{"formula": "WRh", "sg": "P4/mmm", "xc": "SG4", "N(E) within ~0.2 eV of E_F [states/eV per atom]": 0.474, "average v_F [10⁵ m/s]": 7.504, "isotropically averaged Drude plasma energy [eV]": 7.094, "free-carrier plasma energy in the ab plane [eV]": 7.296, "c-axis unscreened plasma energy [eV]": 6.673, "mean ρ_0 × λ over crystal directions [10⁻¹⁶ Ω m²]": 7.781}
{"formula": "Cd5ZnSe2S2Te2", "sg": "Cm, #8", "xc": "PBEsol", "computed band gap [eV]": 0.45}
{"formula": "Mg2ScSn", "sg": "P4/mmm, #123", "case": "(001) in-plane biaxial strain of +2.4%, no out-of-plane cell relaxation", "xc": "r2SCAN", "N(E) within ~0.2 eV of E_F [states/eV per atom]": 0.368, "average v_F [10⁵ m/s]": 6.612, "energy relative to the unstrained structure [meV atom⁻¹]": 11.88, "average in-plane stress (tensile positive) [GPa]": 3.455}
{"formula": "MgMoO4 (magnesium molybdate)", "sg": "P21/c, #14", "xc": "PET-OMat-S (machine-learned potential)", "remark": "doubtful", "atomic volume [Å^3/atom]": 27.4, "measured": "MgMoO4 (C2/m): volume 13.23 Å³/atom (293 K, diffraction)"}
{"formula": "Ca2ScRuO6", "sg": "Fm-3m, #225", "xc": "HSE06", "remark": "not the ground state; without LO-TO splitting", "top zone-centre optical mode [1/cm]": 895}
{"formula": "La2PtGa", "sg": "P4/mmm, #123", "xc": "PBEsol+SOC", "computed band gap [eV]": 0.00}
{"formula": "Cu3Al", "sg": "P63/mmc", "xc": "PET-OMAD-S (machine-learned potential)", "Θ_D (elastic) [K]": 389.6}
{"formula": "Pt2Al3", "sg": "I4/mmm, #139", "case": "with the lattice vectors of Ru2Al3", "xc": "HSE06", "computed band gap [eV]": 0.00}
{"formula": "AcScWO6", "sg": "P312", "xc": "r²SCAN+D3(BJ)", "reciprocal of the direction-averaged inverse hole effective mass [m0]": 0.980}
{"formula": "CdHg3Se2STe", "sg": "Cm, #8", "xc": "r2SCAN", "atomic volume [Å^3/atom]": 29.9}
{"formula": "reidite (zirconium silicate)", "case": "+1.6% isotropic strain within the (001) plane", "xc": "r2SCAN", "lowest zone-center optical phonon frequency (negative if imaginary) [1/cm]": 197.1}
{"formula": "2H-copper aluminum oxide", "case": "(11-20) in-plane biaxial strain of +2%, no out-of-plane cell relaxation", "xc": "rigid-ion Morse (force field)", "energy relative to the unstrained structure [meV atom⁻¹]": 13.15, "average in-plane stress (tensile positive) [GPa]": 10.04}